First-principles data

Crystal  Symmetry  System  experimental value  Functional  Remark  Result
PtSe2O8  C2/m, No. 12  keeping the PtS2O8 lattice  -  TM  -  calculated minimum direct energy gap 2.117 eV
CoZnSe2  P-4m2, No. 115  -  -  r2SCAN+rVV10  not the ground state  volume 21.9 A^3/atom
Hf2NbMo3  R-3m  +1% biaxial strain in the (0001) plane  -  PBEsol  -  volume 18.1 A^3/atom
Ag3LaO4  Pm-3n, No. 223  keeping the LaCu3O4 lattice  -  HSE06  -  calculated band gap 0.00 eV
AlPt  R-3m, No. 166  -  AlPt (P213): formation enthalpy -199.9 kJ/mol (quoted from the de Boer and Pretorius compilations)  RPA@r2SCAN  -  formation enthalpy -0.80 eV per atom
SnZrFr8Te8  Amm2, No. 38  -  -  PET-MAD-S 1.6 (machine-learned potential)  without LO-TO splitting  top zone-centre optical mode 233 cm-1
SbCl5  P21/c  -  -  GW (G0W0@PBE)  -  calculated minimum direct energy gap 3.817 eV
MoCo6Nb  P4/mmm, No. 123  -  -  SevenNet-l3i5 (machine-learned potential)  -  compression modulus 211 GPa
Sc3Ti5N8  R-3m  -  -  PBEsol+DMFT  -  max. long-lived d moment (PM state) 0.128 Bohr magnetons; max. d-shell μ_inst 1.420 Bohr magnetons; ratio of the quasiparticle effective mass to the band mass 1.157
SnGe4C  Cm, No. 8  uniaxial strain ε = -1.5% along [001]  -  HSE06  -  calculated band gap 0.00 eV
In4SiO8  C2/m, No. 12  external pressure of 4 GPa  -  r²SCAN  -  volume 12.4 A^3/atom
ZnCdSeTe  Pmm2, No. 25  -  -  PBEsol+D3(BJ)+U  -  volume 26.6 A^3/atom
Pt4Co5  I4/mmm, No. 139  -  -  PBEsol  -  magnetic moment per atom 1.15 μB/atom
BiInAu2Pd  P3m1, No. 156  -  -  r2SCAN+rVV10  -  formation enthalpy -0.01 eV per atom
Ag3LiNaKP2  R3m, No. 160  -  -  PBEsol  doubtful: the cell is unstable against strain in DFT  single-crystal elastic constant C11 33.47 GPa; single-crystal elastic constant C12 54.26 GPa; single-crystal elastic constant C13 23.47 GPa; single-crystal elastic constant C33 67.17 GPa; single-crystal elastic constant C44 6.52 GPa
C20Cl14N4  P-1, No. 2  external pressure of 3 GPa  -  rVV10  -  harmonic mean of the directional hole effective masses 3.431 m₀